According to DFT-PBEsol, ScTaO4 in Cmc21 (at 15 GPa) has a calculated band-gap energy of 3.7 eV. According to DFT-r2SCAN, cubic sodium wolframate in Fd-3m, No. 227 (-3% uniaxial strain along [111]) has a calculated band-gap energy of 5.7 eV. At the DFT (LDA) level, rhombohedral bismuth nickel oxide in R3c, No. 161 (-0.5% biaxial strain in the (0001) plane) shows a calculated band-gap energy of 0.0 eV. When unstrained BiNiO3 (triclinic distorted perovskite, P-1) is measured, the band gap is 1.1 eV (powder, soft X-ray emission and absorption). At the PET-OMat-S (machine-learned potential) level, trigonal Zr4Ta2CN5 in P3m1, No. 156 shows a cell volume per atom of 12 Å3/atom. According to PBE+D3(BJ), trigonal Al2MgSiO6 in P-3m1, No. 164 (+3% biaxial strain in the (0001) plane, other dimensions held) has a mean nearest-neighbor separation of 1.826 Å, a shortest center-to-vertex distance in the Al coordination polyhedron of 1.700 Å and a longest center-to-vertex distance in the Al coordination polyhedron of 1.826 Å. According to DFT (LDA), corundum-type diindium trioxide has a lowest Γ-point phonon frequency excluding acoustic modes (imaginary reported as negative) of 127.1 cm-1. At the PW91 level, W2C in Pbcn shows a near-Fermi-level density of states (DOS, window half-width ≈ 0.4 eV) of 0.496 states/eV per atom. At the DFT-PBE level, cubic PtNbTi2 in Fm-3m, No. 225 shows a near-Fermi-level density of states (DOS, window half-width ≈ 0.2 eV) of 1.039 states/eV per atom, an avg. Fermi velocity vF of 2.699 10⁵ m/s, a Voigt–Reuss–Hill shear modulus of 66.16 GPa, a Hill-averaged Young's modulus of 175.8 GPa, a C11 of 279.0 GPa and a C12 of 117.7 GPa. According to HSE06@PBE, a two-dimensional crystal of ordered ZrS1.25Se0.75 (+0.8% biaxial strain in its plane) has a calculated band-gap energy of 1.7 eV. According to r2SCAN+rVV10, tetragonal CdSnO2 in P4mm, No. 99 (at 6 GPa) (remark: doubtful: the gap is so narrow that the bands may be inverted) has a hole effective mass (harmonic mean over directions) of 0.610 m₀. At the WC level, NaCl-type tin antimonide (remark: doubtful: the k-mesh, or the interpolation on it, may be too coarse) shows a near-Fermi-level density of states (DOS, window half-width ≈ 0.2 eV) of 0.482 states/eV per atom and an avg. Fermi velocity vF of 13.03 10⁵ m/s. At the DFT-PBE level, monoclinic NiCoGeSi in P2_1, No. 4 (-1% biaxial strain in the (001) plane) shows a calculated band-gap energy of 0.0 eV. According to DFT (LDA), cubic Cd3Y in Fm-3m, No. 225 (at 3 GPa) has a near-Fermi-level density of states (DOS, window half-width ≈ 0.2 eV) of 0.298 states/eV per atom and an avg. Fermi velocity vF of 8.697 10⁵ m/s. According to PBE+D3(BJ), trigonal CdMgPI in P3m1, No. 156 (-1% biaxial strain in the (0001) plane) has a calculated Eg^dir of 0.453 eV. At the PET-MAD-S 1.6 (machine-learned potential) level, tetragonal niobium monophosphide in I4_1md, No. 109 shows a lowest Γ-point phonon frequency excluding acoustic modes (imaginary reported as negative) of 177.1 cm-1. At the DFT-HSE06 level, a two-dimensional crystal of cobaltous chloride (+2.4% biaxial strain in its plane) shows an electron affinity (EA) of 4.1 eV. At the MACE-MPA-0 (machine-learned potential) level, InSc3O6 in Cm shows an incompressibility of 143 GPa. According to r2SCAN+rVV10, rhombohedral Ni3SO6 in R3, No. 146 (+1.5% biaxial strain in the (0001) plane) (remark: not the ground state) has a cell volume per atom of 9 Å3/atom. According to DFT-r2SCAN, Ga4AlBN6 in P3m1 has a unit-cell parameter a of 3.082 Å, a lattice parameter c of 15.08 Å, a density ρ of 5.362 g/cc and a mean nearest-neighbor separation of 1.832 Å. According to DFT-PBE, CoRu2Ni in P-6m2 has a near-Fermi-level density of states (DOS, window half-width ≈ 0.2 eV) of 1.102 states/eV per atom, an avg. Fermi velocity vF of 3.385 10⁵ m/s, a near-EF spin polarization of 6.71 %, a largest single-site spin moment (m_max) of 1.081 μB, a Drude ħω_p (rms average over x, y and z) of 6.102 eV and an in-plane Drude plasma frequency of 6.840 eV. According to DFT-PBE, rhombohedral In2NP in R3m, No. 160 has a density ρ of 5.428 g/cc, a mean nearest-neighbor separation of 2.296 Å, a unit-cell parameter a of 3.878 Å and a lattice parameter c of 19.35 Å. According to HSE06@PBE, NaMgAs in P4/nmm has a calculated Eg^dir of 1.726 eV. At the DFT-r2SCAN level, rutile tin(IV) oxide in P4_2/mnm, No. 136 (+3% uniaxial strain along [001]) shows a cell volume per atom of 12 Å3/atom. In experiments on unstrained SnO2 (P42/mnm), the volume is 11.97 Å³/atom (diffraction). According to DFT-PBE, HfGe3O8 in Pmmm has a hole effective mass (harmonic mean over directions) of 1.702 m₀. At the GW (G0W0@PBE) level, rhombohedral TaBiPb2O6 in R-3, No. 148 shows a calculated band-gap energy of 2.2 eV. According to B3LYP, K3BaSe2I in P4/mmm (on the lattice of K3BaSe2Br) has a calculated Eg^dir of 2.112 eV. At the PET-OMat-S (machine-learned potential) level, monoclinic BiCo2AuO4 in C2/m, No. 12 (-2% biaxial strain in the (001) plane) shows a cell volume per atom of 12 Å3/atom. At the DFT-PBEsol level, Fe2CoPd in P4mm shows a near-Fermi-level density of states (DOS, window half-width ≈ 0.4 eV) of 0.846 states/eV per atom, a near-EF spin polarization of -54.59 % and a largest single-site spin moment (m_max) of 2.899 μB. At the DFT-r2SCAN level, trigonal TiSi3C4 in P3m1, No. 156 shows a hole effective mass (harmonic mean over directions) of 0.701 m₀. At the PBE0@PBE level, a two-dimensional crystal of CdBrI (-0.8% biaxial strain in its plane) (remark: doubtful: the k-points may have missed a band edge, or a crossing of bands) shows an electron affinity (EA) of 3.1 eV. At the SevenNet-0 (machine-learned potential) level, a two-dimensional crystal of Cu2Sb2Se5 (+2% biaxial strain in its plane) shows an energy relative to the unstrained structure of 4.368 meV/atom and a mean in-plane 2D stress (positive = tensile) of 2.323 N/m. According to DFT-PBE, tetragonal Nb2Se5 in I4/mmm, No. 139 (at 1 GPa) has a unit-cell parameter a of 6.822 Å, a lattice parameter c of 11.76 Å, a density ρ of 3.523 g/cc, a mean nearest-neighbor separation of 2.436 Å, a shortest center-to-vertex distance in the Se coordination polyhedron of 2.383 Å and a longest center-to-vertex distance in the Se coordination polyhedron of 2.475 Å.